Simulation summary

compound & space group & system & measured & theory & remark & result \\
\hline
WCo$_4$Al$_3$ & I4/mmm & - & - & PBEsol & - & bulk elastic modulus 209 GPa \\
HfZrGe & P4/nmm & - & - & MACE-MPA-0 (machine-learned potential) & - & bulk elastic modulus 114 GPa \\
Ra2ScBiO6 & Fm-3m & - & - & PBEsol & - & E$_f$ -2.45 eV atom⁻¹ \\
TlHSnF$_6$ & P1 & - & - & PBEsol & - & average electron effective mass 0.78 m_e \\
LiSrZnF$_6$ & P312 & +1.5% biaxial strain in the (0001) plane, other dimensions held & - & WC & - & lowest zone-centre optic mode frequency (negative when imaginary) 74.09 cm⁻¹ \\
Ga3AlNP3 & Pmm2 & - & - & PET-MAD-S 1.6 (machine-learned potential) & - & modulus of rigidity (Hill average) 61.33 GPa; Young's modulus E in the Hill approximation 152.4 GPa; Poisson's ratio from the Hill-averaged bulk and shear moduli 0.242; calculated Vickers hardness (empirical relation) 9.261 GPa; polycrystalline longitudinal elastic wave velocity v$_l$ 6.709 km/s; transverse acoustic velocity v$_T$ in polycrystalline form 3.913 km/s \\
MgYSn$_2$ & I4/mmm & - & - & PBEsol & - & lowest zone-centre optic mode frequency (negative when imaginary) 103.3 cm⁻¹; phonon-limited in-plane resistivity ρ$_{ab}$ at 300 K 18.70 μΩ-cm; phonon-limited resistivity along the c axis at 300 K 18.14 μΩ-cm; total EPC strength λ 0.415; average distance an electron travels between collisions at 300 K 8.202 nm \\
ordered CdSe$_{0.75}$Te$_{0.25}$ & Pmm2 & - & - & PBE0-1/3 & - & computed smallest direct gap 2.455 eV \\
MgBeSn$_2$P$_2$As$_2$ & P1 & - & - & PBEsol & - & polycrystalline longitudinal elastic wave velocity v$_l$ 4.966 km/s; transverse acoustic velocity v$_T$ in polycrystalline form 2.735 km/s; Debye temperature (elastic) 318.0 K \\
BaSrScSbO6 & Cm & - & - & r2SCAN & - & E$_f$ -2.95 eV atom⁻¹ \\
Nb$_2$GeC MAX phase & - & on the lattice of Nb2AuC & unstrained Nb2GeC (P63/mmc): band gap = 0 eV (a metal, no gap) & r2SCAN & - & computed E$_g$ 0.00 eV \\
Nb$_5$Sn & Cmmm & - & - & HSE06 & - & lowest zone-centre optic mode frequency (negative when imaginary) 96.45 cm⁻¹ \\
ordered MgSe$_{0.75}$Te$_{0.25}$ & Cm & - & - & HSE06 & - & largest normal-mode wavenumber at the simulation cell's Brillouin-zone center 307.8 cm⁻¹ \\
Cd$_3$Zn$_5$S$_6$Se$_2$ & P3m1 & - & - & Stillinger-Weber (force field) & - & lowest zone-centre optic mode frequency (negative when imaginary) 30.60 cm⁻¹ \\
Mg$_2$ScPd & F$\bar{4}$3m & - & - & HSE06 & - & atomic volume 18.9 Å^3/atom \\
IrSnSe$_4$ & C2/m & +0.8% biaxial strain in the (100) plane & - & rVV10 & - & lowest zone-centre optic mode frequency (negative when imaginary) 58.42 cm⁻¹ \\
TiRuTe & F$\bar{4}$3m & on the lattice of ZrRuTe & - & TASK & - & computed smallest direct gap 1.423 eV \\
PdAuIn4 & P4/mmm & - & - & PBEsol & - & lowest zone-centre optic mode frequency (negative when imaginary) 68.31 cm⁻¹ \\
Ba$_2$MgSeO$_6$ & Fm$\bar{3}$m & - & - & r2SCAN & - & average electron effective mass 0.33 m_e \\
H$_2$SO$_4$ & C2/c & at 3 GPa & H2SO4 (C2/c) at ambient pressure: volume = 11.15 Å³/atom (diffraction) & PET-OMAD-S+D3(BJ) (machine-learned potential) & - & atomic volume 9.2 Å^3/atom \\
Nb5Ru & P4/mmm & - & - & HSEsol & - & lowest zone-centre optic mode frequency (negative when imaginary) 85.65 cm⁻¹ \\
V$_2$TiMoS$_8$ & Pmm2 & - & - & r2SCAN+D3(BJ) & - & magnetic moment 0.14 μB per atom \\
InBiO$_4$ & P2/c & - & - & PET-OMat-S+D3(BJ) (machine-learned potential) & - & atomic volume 13.4 Å^3/atom \\
Hf$_2$ZrGeO$_8$ & I$\bar{4}$2m & - & - & HISS & - & computed E$_g$ 6.97 eV \\
PdAu & C2/m & - & - & rVV10 & - & atomic volume 17.2 Å^3/atom \\
zinc-blende HgTe & - & +2% uniaxial strain along [111] & unstrained HgTe (F-43m): volume = 33.70 Å³/atom (diffraction) & r2SCAN & - & atomic volume 35.8 Å^3/atom \\
GeSi$_2$ & I$\bar{4}$m2 & +1.2% uniaxial strain along [001] & - & HSE06 & - & computed smallest direct gap 1.259 eV \\
Ag$_2$AlAsS$_4$ & P1 & +2.4% biaxial strain in the (001) plane & - & HSE06 & - & computed smallest direct gap 2.142 eV \\
RuIrGa$_2$ & Fm$\bar{3}$m & - & - & LAK & - & N(E) within ~0.2 eV of E$_F$ 0.252 states/eV per atom \\
Fe$_3$PdO & Pm$\bar{3}$m & - & - & rVV10 & - & N(E) within ~0.2 eV of E$_F$ 0.916 states/eV per atom; spin polarization near the Fermi level -79.63 %; largest on-site spin moment 2.593 Bohr magnetons \\
GeCu & P63/mmc & - & - & M06-SX & doubtful & mean Fermi velocity ⟨v$_F$⟩ 14.18 10⁵ m/s \\
Y6InBiO2 & Fm-3m & - & - & MACE-MPA-0 (machine-learned potential) & - & atomic volume 22.2 Å^3/atom \\